First-principles data

Ti4CoNi8Al3 in No. 123, under 8 GPa by r²SCAN+rVV10 -> density of states within about 0.4 eV of the Fermi level 0.734 states/eV per atom, spin polarisation near the Fermi level -1.68 %, largest spin moment on one atom 2.002 μB
Hf3Co6B3Si2Ge in No. 42 by HISS -> density of states within about 0.4 eV of the Fermi level 0.223 states/eV per atom
Fe4Sn5Si3 in C2, on the lattice of Fe4Si3Ge5 by PBEsol (remark: doubtful: the average over energy may be far from the value at the Fermi level itself, and can even change the other way) -> density of states within about 0.4 eV of the Fermi level 0.380 states/eV per atom
Cu6SnO8 in No. 225, under 6 GPa by LDA (VWN) -> density of states within about 0.4 eV of the Fermi level 0.431 states/eV per atom
Sr2CaLaNi8 in No. 160, under 4 GPa by PBEsol -> density of states within about 0.4 eV of the Fermi level 0.711 states/eV per atom
AgCuHgGeSe4 in Ama2 by N12 -> density of states within about 0.4 eV of the Fermi level 0.417 states/eV per atom
USb2 in No. 129, uniaxial strain ε = +1.5% along [100] by MS1 (remark: doubtful: the cells may be in different spin or electronic states, so their differences needn't come from the stated change) -> density of states within about 0.4 eV of the Fermi level 1.364 states/eV per atom, largest spin moment on one atom 1.983 μB, energy relative to the unstrained cell -13.70 meV/atom, uniaxial stress, positive in tension -0.837 GPa [lab value: unstrained USb2 (P4/nmm): ordered moment = 1.9 μB (single crystal, for U, elastic neutron scattering)]
Y3P2Bi in P-3m1 by LDA -> density of states within about 0.4 eV of the Fermi level 0.253 states/eV per atom
MgCd2Sc6Al3 in No. 12 by r²SCAN+SOC -> density of states within about 0.4 eV of the Fermi level 0.647 states/eV per atom
Mn4HgGaC2 in No. 187, ferromagnetic (11-20) planes stacked antiferromagnetically by r2SCAN -> density of states within about 0.4 eV of the Fermi level 0.461 states/eV per atom, largest spin moment on one atom 3.116 μB, energy relative to the ferromagnetic start 61.92 meV per Mn atom
FePtF6 in No. 163, ferromagnetic (0001) planes stacked antiferromagnetically by mBEEF -> density of states within about 0.4 eV of the Fermi level 0.612 states/eV per atom, largest spin moment on one atom 4.000 μB
Sc2HfZr3Zn6 in No. 107, (001)-plane biaxial strain: +2% by HISS -> density of states within about 0.4 eV of the Fermi level 0.479 states/eV per atom
ordered Hf0.5Zr0.5V2 in No. 8 by AM05 -> density of states within about 0.4 eV of the Fermi level 1.669 states/eV per atom
Ti3Ru4Ni2Al3 in P3m1 by r2SCAN -> density of states within about 0.4 eV of the Fermi level 0.500 states/eV per atom, energy relative to the P-3m1 order with 67% unlike pairs 5.066 meV/atom
TaNiPt in No. 12, (001)-plane biaxial strain: +2% by optPBE-vdW -> density of states within about 0.4 eV of the Fermi level 0.537 states/eV per atom
Ni9AlSn2 in No. 123 by N12 -> density of states within about 0.4 eV of the Fermi level 0.955 states/eV per atom
BaMn2Ge2 in No. 139, ferromagnetic (001) planes stacked antiferromagnetically by rVV10 -> density of states within about 0.4 eV of the Fermi level 0.609 states/eV per atom, largest spin moment on one atom 2.219 μB [lab value: BaMn2Ge2 (I4/mmm): ordered moment = 3.66 μB (for Mn, 2 K, neutron powder diffraction)]
ordered Cd0.5Hg0.5Se in No. 123, under 1.5 GPa by LDA -> density of states within about 0.4 eV of the Fermi level 0.406 states/eV per atom
Pb3Fe2O4Cl2 in I4/mmm by BEEF-vdW -> density of states within about 0.4 eV of the Fermi level 0.429 states/eV per atom, spin polarisation near the Fermi level -76.99 %, largest spin moment on one atom 3.341 μB
InGeTe2 in Fd-3m by BEEF-vdW -> density of states within about 0.4 eV of the Fermi level 0.407 states/eV per atom
CrMnSb2O8 in Cmmm, +1.5% shear strain between [010] and [100] by PBEsol -> density of states within about 0.4 eV of the Fermi level 0.248 states/eV per atom, spin polarisation near the Fermi level 58.67 %, largest spin moment on one atom 3.046 μB, energy relative to the unstrained cell 0.306 meV/atom, shear stress 0.600 GPa
Ir10CuPd in P-6m2 by PBEsol (remark: doubtful) -> density of states within about 0.4 eV of the Fermi level 1.169 states/eV per atom
CuPbSiP3 in Cm by PBEsol -> density of states within about 0.4 eV of the Fermi level 0.221 states/eV per atom
ZrNbPt12Sb2 in I4/mmm by vdW-DF-cx -> density of states within about 0.4 eV of the Fermi level 0.635 states/eV per atom